Simulation summary

Q: What does GGA-PBEsol give for Sr2MnMgO2Se2 (Cm)?
A: The bulk modulus K is 59 GPa.

Q: What does GGA-PBEsol give for Cu₃GaTi₂ (P4/mmm, No. 123)?
A: The bulk modulus K is 133 GPa.

Task: estimate the GGA-PBEsol result for ordered Ga₀.₄Al₀.₆N (R3m, No. 160).
Answer: bulk modulus K 197 GPa

Task: estimate the GGA-PBEsol result for La₂MgO₆Zr (R3, No. 146).
Answer: bulk modulus K 112 GPa

Q: What does rVV10 give for HfIn₂N₂ (R3̄m, No. 166)?
A: The bulk modulus K is 50 GPa.

Task: estimate the optB86b-vdW result for V2MoIr (Fm-3m).
Answer: bulk modulus K 266 GPa

Q: What does GGA-PBEsol give for Bi₂CdK₂Rb₂ (R3̄m, No. 166)?
A: The bulk modulus K is 11 GPa.

Q: What does PET-OMAD-S (machine-learned potential) give for Cd₈S₆SeTe (R3m, No. 160)?
A: The bulk modulus K is 56 GPa.

Task: estimate the MACE-MPA-0 (machine-learned potential) result for CuLi₂ (P4/mmm, No. 123).
Answer: bulk modulus K 28 GPa

Task: estimate the GGA-PBEsol result for BeKP (P6₃/mmc, No. 194).
Answer: bulk modulus K 48 GPa

Task: estimate the PET-OMat-S (machine-learned potential) result for Mo₂NiTi₃ (P4/mmm, No. 123).
Answer: bulk modulus K 159 GPa

Task: estimate the GGA-PBEsol result for SrLaPt2Ga2 (P-3m1).
Answer: bulk modulus K 77 GPa

Measurements on GeMgO3 (ilmenite, R-3) find a bulk modulus of 187 GPa.
Q: What does rigid-ion Morse (force field) give for GeMgO₃ (C2/m, No. 12)?
A: The bulk modulus K is 124 GPa.

Task: estimate the PET-OMat-S (machine-learned potential) result for LaYRhNi (Amm2).
Answer: bulk modulus K 74 GPa

Q: What does PET-OMat-S (machine-learned potential) give for AgCIrY₂ (P4/mmm, No. 123)?
A: The bulk modulus K is 113 GPa.

Task: estimate the PET-MAD-S 1.6 (machine-learned potential) result for At₂Cd (I4̄2d, No. 122).
Answer: bulk modulus K 13 GPa